Simulation summary

DFT (r2SCAN) run on (0 0 1) bcc tantalum surface, 8.2 Å thick film (remark: doubtful: it includes the strain energy of another functional's geometry) finished: specific surface energy = 2.66 J/m² [experimental value: Ta (bcc, Im-3m): mean surface energy 2.8 J/m²]
WC run on Zr₂GeSiS₂ in No. 115, neutral missing Zr atom, 24 atoms per supercell (remark: doubtful) finished: M_tot per cell = 0.351 μB, max. atomic spin moment ms = 0.029 μB
DFT (PBEsol) run on AuBi2, (111) film, about 8 Å thick, with Sn for the outermost Bi finished: work function = 4.09 eV
DFT (PBEsol) run on FeIr₃ in No. 221, neutral missing Ir atom, 32 atoms per supercell (remark: doubtful) finished: mean outward displacement of first-shell atoms from the defect site = -0.017 Å, largest atomic shift in the host crystal = 0.030 Å
r²SCAN+rVV10 run on ZrPtS₂Se₂ in No. 156, neutral Se-on-Pt antisite defect, 24-atom supercell, elemental reference states (remark: doubtful: it includes the strain energy of another functional's geometry) finished: defect formation energy = 2.19 eV
DFT (r2SCAN) run on vanadium(III) oxychloride in No. 59 finished: max. atomic spin moment ms = 1.872 μB [experimental value: ordered moment 1.3 μB (for V, roughly, at 2 K, by neutron diffraction, on a powder)]
DFT-LDA run on GST124, two-dimensional structure finished: calculated maximum gap around the Fermi energy = 0.292 eV, calculated gap between the highest occupied and lowest unoccupied levels = 0.292 eV
DFT (PBEsol) run on (1 0 0) BeZnSnGeP₄ surface in No. 82, 5.4 Å thick film (remark: doubtful) finished: work function = 4.80 eV
DFT (PBEsol) run on (0 1 0) Co₄HfZrSi₄ surface in No. 12, 3.7 Å thick film finished: calculated bandgap = 0.00 eV
DFT (PBEsol) run on Hf2CSn MAX phase in P63/mmc finished: cell length a = 3.306 Å, c-axis length = 14.31 Å [experimental value: a = 3.32, c = 14.39 Å (211 MAX phase)]
LDA+SOC run on (112̄0) VGe₂Sb surface in No. 160, 5.5 Å thick film finished: near-Fermi-level density of states (DOS, window half-width ≈ 0.2 eV) = 0.530 states/eV per atom
DFT (PBEsol) run on MgIn₂ in No. 12 finished: cell length a = 10.29 Å, cell length b = 4.332 Å, c-axis length = 3.356 Å
LDA+SOC run on tungsten, thin (110)-oriented layer, thickness ~9 Å, Ta replacing the outermost W atoms finished: near-Fermi-level density of states (DOS, window half-width ≈ 0.2 eV) = 0.611 states/eV per atom
DFT (PBE) run on CuO in P42/mmc, Cl substituting for O, under +1% of biaxial strain in the (001) plane, 12.5% Cl finished: near-Fermi-level density of states (DOS, window half-width ≈ 0.4 eV) = 0.611 states/eV per atom
LAK run on WGeSi in No. 107 finished: near-Fermi-level density of states (DOS, window half-width ≈ 0.4 eV) = 0.135 states/eV per atom
DFT-LDA run on zircon (ZrSiO₄), (1 1 0) slab, 9.3 Å thick film finished: E_vac − E_VBM = 8.10 eV